Computed values

Crystal, Symmetry, System, Functional, Remark, Result, observed
IrWO5, Amm2, "(110) surface, 5.5 Å film", PBE, -, work function 7.30 eV, -
PtCrTe₂(101̄0) surface, P3̄m1, 10.9 Å slab, HSEsol, "doubtful: the cells may differ in a second way, such as a distortion that only some of them made, so their differences needn't come from the stated change", largest spin moment on one atom 3.961 μB, -
InGaN2, P-4m2, "neutral Ga vacancy, 32-atom cell", PBEsol, -, mean outward shift of the defect site's first shell of neighbours 0.333 Å; largest shift of a host atom 0.336 Å, -
SnZnCdO₄, Pmc2₁, -, r2SCANh, -, calculated widest gap near the Fermi level 1.790 eV; calculated gap between filled and empty levels 1.790 eV, -
TiZrHf₂Se₈, P3̄m1, -, LDA, -, energy of formation -1.28 eV per atom, -
In2Al3GaN6, Cm, -, PBE, -, mean distance from Al to its 4 nearest neighbours 1.925 Å; mean distance from Ga to its 4 nearest neighbours 1.987 Å, -
Al₂SeS, -, "P_Se in a sheet, sublattice concentration 1/9", PBE, -, largest spin moment on one atom 0.221 μB, -
Nb₅TaZr₂N₅, Pmm2, "Sn_Nb (site 4 of 5), sublattice concentration 1/10", r2SCAN, -, substitution energy 3.96 eV, -
diamond-cubic Ge, Fd-3m, "(001) surface, 5.7 Å film, hydrogen-capped", MS2, -, calculated smallest direct gap 2.296 eV, -
ZrHfO₄(001) surface, P2₁/c, 8.0 Å slab, revTPSS, -, ionization potential 6.34 eV, -
VNbN₂(112̄0) surface, P3m1, 9.3 Å slab, PBE, -, mean distance to the nearest neighbour 1.899 Å; distance between the film's outermost nuclei 7.932 Å; shortest distance between two atoms 1.829 Å, -
HInO2, Pmn21, -, r2SCAN+rVV10, -, volume 9.9 Å³ per atom, volume = 9.80 Å³/atom (diffraction)
In6NP5, P2, "neutral In-on-P antisite (site 3 of 3), 24-atom cell", PBE, doubtful, net spin moment of the cell 0.222 μB; largest spin moment on one atom 0.033 μB, -
diamond (C), -, -, WC, -, highest zone-centre vibration of the computed cell 1305 cm⁻¹, -
rhombohedral Al₄C₃(112̄0) surface, R3̄m, 8.3 Å slab, PBEsol, -, mean distance to the nearest neighbour 1.959 Å; distance between the film's outermost nuclei 6.881 Å; shortest distance between two atoms 1.922 Å, -
MgAgY, P6̄2m, -, AM05, doubtful: it includes the strain energy of another functional's geometry, energy of formation -0.11 eV per atom, -
Ni₂FeMn(110) surface, Pmmm, 4.0 Å slab, PBEsol, not the ground state, surface energy 2.37 J/m², -
SrBaS₂O₆, Pm, "Bi_S (site 2 of 2), 12.5% Bi doping", LDA, doubtful, net spin moment of the cell 0.989 μB, -
SnGeO₄(010) surface, P2₁/c, 5.0 Å slab, PBE0@PBE, -, calculated band gap 3.43 eV, -
WTaCO(112̄0) surface, P3m1, 7.6 Å slab, PBE, -, density of states within about 0.2 eV of the Fermi level 0.432 states/eV per atom, -
Ag₁₀SbPS₈, Cm, "Cuᵢ⁰, cell size N_atoms = 40", PBEsol, "doubtful: the moment doesn't fit the electron count, so bands are partly filled on this k-mesh", calculated widest gap near the Fermi level 0.411 eV; calculated gap between filled and empty levels 0.000 eV, -
CdInAlO4, Cm, "neutral In vacancy, under -1.6% of biaxial strain in the (11-20) plane (on the ordered crystal's own axes), 28-atom cell", PBEsol, -, mean outward shift of the defect site's first shell of neighbours 0.176 Å; largest shift of a host atom 0.274 Å, -
CrN, I4/mmm, -, AM05, -, largest spin moment on one atom 2.075 μB, "CrN (NaCl type): ordered moment = 2.4 μB (for Cr, low temperature, neutron diffraction)"
Bi₂NiPd(112̄0) surface, P3̄m1, 6.4 Å slab, MACE-MPA-0 (machine-learned potential), -, surface energy 0.71 J/m², -
Li₄SiGeO₆(010) surface, Cm, 4.7 Å slab, PBEsol, -, ionization potential 5.93 eV, -
MnSb, P6₃/mmc, -, SevenNet-0 (machine-learned potential), -, volume 20.3 Å³ per atom, volume = 21.57 Å³/atom (diffraction)
Al2CO, P-6m2, "(11-20) surface, 5.2 Å film", r2SCAN, -, surface energy 1.47 J/m², -
4H-CdI2, P63mc, "sheet, 1 layer", HSE06@PBE, -, ionization potential 6.85 eV, -
AgMgSb(110) surface, F4̄3m, 4.6 Å slab, r2SCAN, -, work function 3.87 eV, -
Cs2Pb2ICl3Br2, Fmmm, -, PBEsol, -, volume 39.2 Å³ per atom, -
In2SeS, R3m, "sheet, 2 layers", PET-MAD-S 1.6+D3(BJ) (machine-learned potential), -, cleavage energy 0.30 J/m², -
α-Si₃N₄, -, "C_N (site 2 of 4), sublattice concentration 1/16", PBE, -, calculated widest gap near the Fermi level 3.017 eV; calculated gap between filled and empty levels 0.000 eV, "undoped Si3N4 (P31c): optical gap = 5.6 eV (powder, diffuse reflectance edge)"